crystal  space group  case  experiment  functional  remark  result
LaCo2GeP  I4mm  -  -  BLYP  -  magnetic moment 0.29 μB/atom
Zn₃TeS₂  I2₁2₁2₁  biaxial ε_∥ = +2%, (001) plane  -  HISS  -  theoretical smallest direct gap 2.363 eV
SbTe₃Se₂  Pm  -  -  r2SCAN  doubtful: the cell and its end members may not have kept one structure  energy of mixing from SbTe5 and SbSe5 in the P2/m structure -36.06 meV/atom
La₂PtCu  Amm2  -  -  PET-OMat-S (machine-learned potential)  -  formation energy -0.69 eV/atom
Cd₅HgS₂Te₄  P3m1  -  -  r2SCAN  -  volume 31.8 Å³/atom
MnTaGaC  P3̄m1  -  -  PBEsol  -  transverse speed of sound in a polycrystal 3.290 km/s; elastic Debye temperature 468.3 K
Ta₂Hf₅  I4/mmm  -  -  HSE06  without LO-TO splitting  highest zone-center phonon 170 cm-1
CaLuGaSi  Amm2  at the lattice parameters of CaLaGaSi  -  r2SCAN  -  resistivity at 300 K 93.5 μΩ cm
Pt₂CuZn  Pmmm  -  -  r2SCAN  -  resistivity at 300 K 4.0 μΩ cm
inverse Heusler Mn₂CoSi  F4̄3m  -  -  PBEsol  -  magnetic moment 0.75 μB/atom
Hf5Hg  P4/mmm  -  -  MACE-MPA-0 (machine-learned potential)  -  lowest optical phonon at the zone centre (negative if imaginary) 47.29 cm⁻¹
CaMg₂Bi₂  P3̄m1  P = 2 GPa  CaMg2Bi2 (P-3m1) at ambient pressure: volume 29.57 Å³/atom (173 K, diffraction)  PBEsol  -  volume 28.1 Å³/atom
Re2GaC  R3m  -  -  LDA (VWN)  -  density of states within about 0.2 eV of the Fermi level 0.794 states/eV per atom; mean Fermi velocity 3.568 10⁵ m/s
Ta₃Ru  P4/mmm  -  -  r2SCAN  -  density of states within about 0.2 eV of the Fermi level 0.374 states/eV per atom; mean Fermi velocity 6.191 10⁵ m/s; Drude plasma energy (mean over directions) 5.425 eV; Drude plasma energy (in the basal plane) 5.886 eV; Drude plasma energy (along c) 4.358 eV; resistivity times mean free path, ρλ (mean over directions) 13.00 10⁻¹⁶ Ω m²
CdSiN₂  I4̄2d  biaxial ε_∥ = +2.4%, (001) plane  -  HSE06  -  theoretical band gap 2.95 eV
Li3BrICl  Cc  -0.75% biaxial strain in the (100) plane  -  PBEsol  -  lowest optical phonon at the zone centre (negative if imaginary) 33.41 cm⁻¹; mean electronic relative permittivity 2.981; long-wavelength refractive index (mean over directions) 1.727